Calculated properties

crystal & symmetry & case & experiment & method & result \\
\hline
NaCu2NbS4 & Ama2, #40 & - & - & hybrid DFT (HSE06) & high-frequency dielectric constant 4.45; refraction index 2.11; optical birefringence 0.257; sub-bandgap reflectance 0.127; optical polarizability 24.4 Å³ per formula unit \\
La2CuS4 & P21/c & - & - & DFT (r2SCAN) & highest infrared-active longitudinal optical mode frequency 336 cm^-1 \\
MgCrBO4 & Pnma, #62 & T = 300 K & - & r2SCAN+U & lattice thermal conductivity along the a axis 12 W/mK; lattice thermal conductivity along the b axis 26 W/mK; κL,c 28 W/mK \\
Co8RhS8 & Fm-3m, #225 & - & - & DFT (r2SCAN) & root-mean-square displacement of Co along one axis at 0 K 0.038 Å; root-mean-square displacement of Rh along one axis at 0 K 0.033 Å; root-mean-square displacement of S along one axis at 0 K 0.043 Å \\
Tm2AlSi2 & Immm, #71 & - & - & DFT (r2SCAN) & Drude plasma frequency in the a direction 3.9 eV; b-axis plasma energy 5.5 eV; ħω_p,c 3.2 eV \\
ErNiGa & Pnma, #62 & - & - & DFT (r2SCAN) & square root of the mean-square Fermi velocity 0.41 ×10⁶ m/s; logarithmic average phonon frequency ω_log 10 meV; α²F(ω)/ω-weighted RMS phonon energy 14 meV; electron-phonon coupling constant λ times mean square phonon energy 90 meV²; phonon energy ħω where cumulative λ(ω) reaches λ/2 10 meV; energy of the highest-frequency phonon mode 27 meV \\
GaNb3(PO4)6 & R3, #146 & - & - & DFT (r2SCAN) & Ga-projected mean phonon frequency 228 cm^-1; Nb-projected mean phonon frequency 273 cm^-1; P-projected mean phonon frequency 649 cm^-1; O-projected mean phonon frequency 512 cm^-1 \\
Ruddlesden-Popper Sr2TiO4 & I4/mmm & - & electronic permittivity 4.5 (powder, infrared reflectivity fit) & DFT (r2SCAN) & dominant Raman mode frequency 564 cm^-1; percent area of the most intense Raman band 69; scattering efficiency of the strongest Raman line 230 ×10⁻⁹ per cm per sr; differential Raman cross section per unit volume summed over all lines 340 ×10⁻⁹ per cm per sr; average electronic permittivity εel 4.55 \\